Compound	Symmetry	Theory	Result	measured
LuYNi₂Sn	Pmmn	DFT (r2SCAN)	bulk modulus K 101 GPa	-
Ag₂AuSbTe₃	Cc	r2SCAN+rVV10	shear modulus G 12 GPa; E 32 GPa	-
CsMnO₂	Pnma	hybrid DFT (HSE06)	computed band-gap energy 0.30 eV	-
NaV2O4	Pnma	DFT (r2SCAN)	volume per atom 10.0 Å^3/atom	NaV2O4 (C2/c): volume 11.58 Å³/atom (293 K, diffraction)